Computed values

Calculations on As3NbOSr3 [Pnma] with r2SCAN+rVV10 yield a magnetization M of 0.0 μB/atom.
Calculations on Li3O4U [I4/mmm] with HSE06 yield an enthalpy of formation of -2.8 eV per atom.
With r2SCAN+rVV10, we obtain for BiClTe [Pnma] a cell volume per atom of 33 Å^3/atom.
With PBEsol, we obtain for Au4Sn5 [R3m] an enthalpy of formation of -0.2 eV per atom.
With optB86b-vdW, we obtain for Ba4Bi4I3 [I4/mmm] a magnetization M of 0.0 μB/atom.
Calculations on CuN2Re [P6_3/mmc] (temperature: 300) with Boltzmann equation in PET-MAD, on a structure that the potential relaxed and DFT didn't yield an isotropic average of the lattice thermal conductivity κ_l at room temperature from MLP-based BTE calculations of 90.60 W/(m·K), a MLIP-BTE lattice thermal conductivity κ_L in the best-conducting direction at room temperature of 95.51 W/(m·K), a lowest principal lattice thermal conductivity (LTC) at room temperature from a phonon BTE calculation with a machine learning potential (MLP) of 80.78 W/(m·K), a ratio of maximum to minimum directional lattice thermal conductivity at room temperature from the Boltzmann transport equation with a machine learning interatomic potential of 1.18, a Tr(κ_L)/3 of the isotope-pure crystal at room temperature from the phonon Boltzmann equation with an ML interatomic potential of 96.01 W/(m·K) and an average phonon broadening relative to mode frequency at room temperature from the BTE with a machine-learning force field of 0.5 %.
With r2SCAN, for the best-conducting or the mean polarisation, we obtain for In4Sn [R3m] (wavelength: 633, thickness: 10) a lowest plasmon energy (best-conducting or mean polarization) of 11.70 eV.
Calculations on ClInTe [Pm] with r2SCAN+rVV10 (remark: without LO-TO splitting) yield a highest-frequency Γ mode without LO–TO splitting of 335 cm-1.
With HSE06, we obtain for AlLiO2 [I-42d] a calculated band gap E_g of 7.0 eV.
With HSE06, we obtain for CrMgMoO4 [Imm2] an enthalpy of formation of -2.3 eV per atom.
Calculations on Bi2ZnPdO6 [P21/c] with PBEsol yield a cell volume per atom of 12 Å^3/atom.
Calculations on BSe3Zr4 [P6_3/mmc] with r2SCAN yield a theoretical density of 6.74 g/cm3, a formation energy with respect to competing phases of -11 meV per atom, a cohesive energy of the solid of 5.98 eV per atom and an electronic density of states at the Fermi level N(E_F) of 0.25 per eV per atom.
With r2SCAN+rVV10, we obtain for LuTe3 [P4/nmm] a cell volume per atom of 30 Å^3/atom.
With r2SCAN+rVV10, we obtain for Cl3IPb [C2/m] an enthalpy of formation of -0.9 eV per atom.
With r2SCAN, we obtain for AsLiTc [P4/nmm] a theoretical density of 6.02 g/cm3, a cohesive energy of the solid of 4.03 eV per atom and an electronic density of states at the Fermi level N(E_F) of 0.416 per eV per atom.
Measurements on Cs3Sb (alloy, Fd-3m) find a band gap of 1.6 eV (300 K). With HSE06, we obtain for cubic Cs3Sb a calculated minimum vertical gap between the valence and conduction bands of 1.76 eV.